[PBEsol] CsAuF6 in R-3, -2% biaxial strain in the (10-10) plane: computed min. direct gap = 2.424 eV
[r2SCAN+rVV10] Ac2O3 in P-3m1, pressurized to 8 GPa: computed min. direct gap = 4.221 eV
[PBEsol] Sr3AsCl3 in Pm-3m: computed min. direct gap = 1.482 eV
[PBEsol] As4BeCdGe2 in I-4: computed min. direct gap = 0.340 eV
[PBE0] Be4HgS5 in I-4m2, -1% uniaxial deformation along [110]: computed min. direct gap = 3.824 eV
[PBEsol] As4Cs3H4Rb in P1, pressurized to 1 GPa: computed min. direct gap = 0.375 eV
[optB86b-vdW] HgNSY in R-3m: computed min. direct gap = 0.178 eV
[DSH] CaN2Sn in I-42d: computed min. direct gap = 2.708 eV [observed: CaN2Sn (R-3m): band gap = 2.3 eV (UV-vis diffuse reflectance)]
[M06-2X] CdO5SiSn in C2/c, pressurized to 8 GPa: computed min. direct gap = 8.094 eV
[HSE06] AlGaN3Sc in Imm2, +1.5% uniaxial deformation along [010]: computed min. direct gap = 3.389 eV
[HSE06] Mg2SeTe in P4/mmm: computed min. direct gap = 1.652 eV
[PBEsol] Al5AsInSb5 in P3m1, (11-20)-plane biaxial strain: +3%, cell clamped out of plane: computed min. direct gap = 0.146 eV
[HSE06] BaMgTe2 in R3m: computed min. direct gap = 2.357 eV
[DD-PBE0] chalcopyrite AgAlS2, +2% uniaxial deformation along [001]: computed min. direct gap = 3.373 eV [observed: unstrained AgAlS2 (chalcopyrite, I-42d): band gap = 3.13 eV]
[r2SCAN] Al3GaN4 in Amm2: computed min. direct gap = 3.833 eV [observed: Al0.75Ga0.25N (alloy, wurtzite, P63mc): band gap = 5.25 eV (film, 300 K, deep-UV photoluminescence)]
[DD-r2SCANH] Ga2MgN4Si in I-42m, pressurized to 9 GPa: computed min. direct gap = 5.522 eV